First-principles data

| compound | space group | case | expt. | functional | remark | result |
|---|---|---|---|---|---|---|
| Mg7Se2Te5 | R3m | +3.6% shear strain between [11-20] and [0001] | - | PET-OMAD-S (machine-learned potential) | - | E_strained − E_unstrained 1.271 meV atom⁻¹; stress in shear 0.352 GPa |
| MoPt3 | P4/mmm, No. 123 | - | - | optB88-vdW | - | DOS near E_F (about ±0.2 eV) 0.840 states/eV per atom; mean carrier speed at the Fermi energy 4.953 10⁵ m/s |
| Pt5Sn | C2/m, No. 12 | - | - | AM05 | - | volume 15.6 Å3/atom |
| RbNa2As | Fm-3m, No. 225 | - | - | DFT-LDA | - | volume 24.7 Å3/atom |
| 2H-WS2 | - | +2% biaxial strain in the (0001) plane, other dimensions held | - | vdW-DF3-opt1 | - | E_strained − E_unstrained 12.18 meV atom⁻¹; mean in-plane stress σ_∥ (positive = tensile) 5.564 GPa |
| TiPt2Se4Te2 | P-3m1, No. 164 | +2% uniaxial strain along [11-20] | - | rVV10 | - | lowest q = 0 optical phonon frequency ν_opt (minus sign if imaginary) 25.02 1/cm |
| SiCl2 | Pnma, No. 62 | - | - | DFT-LDA | - | heat of formation -1.13 eV/atom |
| MgZrIrAl | F-43m, No. 216 | - | - | RPA@r2SCAN | - | heat of formation -0.69 eV/atom |
| TiNbRuAl5 | P4/mmm, No. 123 | - | - | BEEF-vdW | - | volume 15.6 Å3/atom |
| KNa2Au3SbP | R3m, No. 160 | - | - | PET-OMAD-S (machine-learned potential) | - | heat of formation -0.40 eV/atom |
| PbTiO3 | P2_1/m, No. 11 | -3% biaxial strain in the (100) plane | unstrained PbTiO3 (P4mm): volume 12.63 Å³/atom (diffraction) | r2SCAN-L | - | volume 14.8 Å3/atom |
| EuOH | R-3m | -4.5% biaxial strain in the (0001) plane, other dimensions held | - | PET-OMat-S (machine-learned potential) | without LO-TO splitting | maximum zone-center phonon frequency (no LO-TO splitting) 972 1/cm |